DFT results

SiO₂ (space group Ima2, #46) (under uniaxial strain of +2% in the [100] direction, other dimensions fixed) was studied in HSE06@PBE, where its computed Eg equals 7.41 eV. As measured, unstrained SiO2 (P3121) has a band gap of 8.6 eV (XPS valence edge plus core-level electron energy loss onset). Within RPBE, CsSrBr₃ (space group Pnma, #62) (uniaxial strain ε = -2.25% along [010]) is found to have a computed Eg of 5.07 eV. Mg₂ZnO₃ (space group Immm, #71) ((010) in-plane biaxial strain of +2%) was studied in HSE06@PBE, where its computed Eg equals 4.25 eV. Within WC, HfSnO4 (space group Pnc2) is found to have a computed Eg of 2.88 eV. Within HSE06@PBE, β-KBiS₂ is found to have a computed Eg of 2.08 eV. In experiments on it, the optical gap is 1.55 eV (at room temperature, by diffuse reflectance, on a powder). SnGe₃S₄ (space group Pm, #6) was studied in r2SCAN (remark: doubtful: the gap is so narrow that the bands may be crossed or inverted), where its computed Eg equals 0.13 eV. Experiment gives Ge0.75Sn0.25S (Pnma) a band gap of 1.4 eV (nanostructure, diffuse reflectance). Within WC, Co10NiPd (space group P3m1) is found to have a computed Eg of 0.00 eV. Within GW (G0W0@PBE), cubic WO₃ is found to have a computed Eg of 1.05 eV. Experiment gives WO3 (monoclinic) a band gap of 2.6 eV (approximate value).